{"formula": "hexagonal Ta3Ni3BP2", "sg": "P-62m", "xc": "DFT (r2SCAN)", "density [g/cm³]": 11.96, "cohesive energy [eV/atom]": 6.36, "states at Fermi level [per eV per atom]": 0.55}
{"formula": "tetragonal CuCrO4", "sg": "P4/nmm", "xc": "r2SCAN+U", "formation energy [eV/atom]": -1.3}
{"formula": "tetragonal EuCuAs", "sg": "I4_1md", "xc": "DFT (PBE)", "volume [Å³/atom]": 21}
{"formula": "monoclinic Tl2Ti2O7", "sg": "C2", "xc": "hybrid DFT (HSE06)", "formation energy [eV/atom]": -1.9}
{"formula": "cubic LiV2O4", "sg": "Fd-3m", "xc": "r2SCAN+rVV10", "largest atomic moment [μB]": 1.16, "magnetisation [T]": 0.51, "size of the spin polarisation at Fermi level [%]": 98, "lead of parallel spins over the best other order [meV per magnetic atom]": 6}
{"formula": "orthorhombic TaI2Br3", "sg": "Pmmn", "xc": "rev-vdW-DF2", "net magnetic moment [μB/atom]": 0.0}
{"formula": "trigonal Ge", "sg": "P-3m1", "xc": "DFT (r2SCAN)", "density [g/cm³]": 5.29, "energy above competing phases [meV/atom]": 127, "cohesive energy [eV/atom]": 3.75, "states at Fermi level [per eV per atom]": 0.13, "experiment": "Ge (diamond, Fd-3m): cohesive energy 3.85 eV per atom (0 K); Ge (α, Fd-3m): density 5.32 g/cm³"}
{"formula": "CsCr5Te3Se5", "sg": "Cm", "xc": "DFT (r2SCAN)", "volume [Å³/atom]": 25}
{"formula": "triclinic Li2HPO4·2H2O", "sg": "P1", "xc": "r2SCAN+rVV10", "formation energy [eV/atom]": -1.8}
{"formula": "orthorhombic Ti2Si3O10", "sg": "Fdd2", "xc": "GW (G0W0 from r2SCAN)", "calculated band gap [eV]": 6.2}
{"formula": "hexagonal Li3Ba3Sn2Bi", "sg": "P-6m2", "case": "NSP calculation", "xc": "DFT (r2SCAN)", "calculated band gap [eV]": 0.0}
{"formula": "monoclinic Zn3AsI3", "sg": "Pm", "xc": "DFT (r2SCAN)", "density [g/cm³]": 4.95, "energy above competing phases [meV/atom]": -11, "cohesive energy [eV/atom]": 2.13}
{"formula": "orthorhombic BaMg5Sb4", "sg": "Pmmn", "xc": "DFT (r2SCAN)", "net magnetic moment [μB/atom]": 0.0}
{"formula": "monoclinic SrP2N4", "sg": "C2", "xc": "DFT (r2SCAN)", "density [g/cm³]": 3.96, "energy above competing phases [meV/atom]": 41, "cohesive energy [eV/atom]": 4.98}
{"formula": "orthorhombic KTcCuH9", "sg": "Amm2", "xc": "DFT (r2SCAN)", "volume [Å³/atom]": 9}
{"formula": "orthorhombic SmCu5Sn", "sg": "Pnma", "xc": "the Hubbard-I limit (on PBEsol, with multiplets scaled to measurement)", "height of the empty 4f level above the Fermi level [eV]": 1.14, "valence of the lanthanide in the Hubbard-I limit": 3}
{"formula": "tetragonal VCr4GaSi2", "sg": "I4/mcm", "xc": "DFT (r2SCAN)", "largest atomic moment [μB]": 2.64, "magnetisation [T]": 0.00, "size of the spin polarisation at Fermi level [%]": 0.0, "lead of parallel spins over the best other order [meV per magnetic atom]": -206}
{"formula": "hexagonal Lu2CTe", "sg": "P6_3/mmc", "xc": "DFT (r2SCAN)", "volume [Å³/atom]": 21}
{"formula": "VP2O7", "sg": "Fdd2", "xc": "r2SCAN+rVV10", "largest atomic moment [μB]": 0.70, "magnetisation [T]": 0.00, "lead of parallel spins over the best other order [meV per magnetic atom]": -1}
{"formula": "Cs2YInCl6", "sg": "Fm-3m", "xc": "DFT (r2SCAN)", "formation energy [eV/atom]": -2.2}
{"formula": "orthorhombic Li7Sn2", "sg": "Cmmm", "xc": "DFT (r2SCAN)", "volume [Å³/atom]": 18, "experiment": "volume 17.84 Å³/atom (diffraction)"}
{"formula": "monoclinic K2OsBr6", "sg": "P2_1/c", "xc": "r2SCAN+rVV10", "spin polarisation of a current along its best direction [%]": 0.0, "largest altermagnetic splitting [eV]": 0.00, "mean altermagnetic splitting [eV]": 0.000, "lead of the best altermagnetic order over the best other [meV per magnetic atom]": -20.0}
{"formula": "monoclinic GaCl3", "sg": "C2/m", "xc": "r2SCAN+D4", "density [g/cm³]": 2.51, "energy above competing phases [meV/atom]": -154, "experiment": "GaCl3 (phase not stated): density 2.47 g/cm³ (solid)"}
{"formula": "LaAuSb2", "sg": "P4/nmm", "xc": "DFT (PBE)", "calculated band gap [eV]": 0.0, "experiment": "band gap 0 eV (a metal, no gap)"}
{"formula": "orthorhombic Al2SiCN2", "sg": "Cmc2_1", "xc": "DFT (r2SCAN)", "volume [Å³/atom]": 10}
{"formula": "Y3BiO4Br4", "sg": "P4mm", "xc": "DFT (r2SCAN)", "density [g/cm³]": 5.59, "energy above competing phases [meV/atom]": 5, "cohesive energy [eV/atom]": 5.34}
{"formula": "rhombohedral Sr2InTaO6", "sg": "R3", "xc": "DFT (r2SCAN)", "shear modulus [GPa]": 48.3, "Young's modulus [GPa]": 128}
{"formula": "tetragonal ThMnPO", "sg": "P4/nmm", "xc": "r2SCAN+rVV10", "largest atomic moment [μB]": 3.22, "magnetisation [T]": 0.00, "size of the spin polarisation at Fermi level [%]": 0.0, "lead of parallel spins over the best other order [meV per magnetic atom]": -54}
{"formula": "FeCoSi", "sg": "Pnma", "xc": "DFT (r2SCAN)", "largest atomic moment [μB]": 2.60, "magnetisation [T]": 1.20, "size of the spin polarisation at Fermi level [%]": 45, "lead of parallel spins over the best other order [meV per magnetic atom]": 41}
{"formula": "hexagonal Cs3CuO3", "sg": "P-62m", "xc": "DFT (PBE)", "density [g/cm³]": 4.60, "energy above competing phases [meV/atom]": 37, "cohesive energy [eV/atom]": 3.11}
{"formula": "triclinic U3O7(OH)4", "sg": "P1", "xc": "r2SCAN+rVV10", "density [g/cm³]": 6.56, "energy above competing phases [meV/atom]": 62, "cohesive energy [eV/atom]": 5.72}
{"formula": "cubic Mg3Ru8Sn5", "sg": "Pm-3m", "xc": "DFT (r2SCAN)", "volume [Å³/atom]": 16}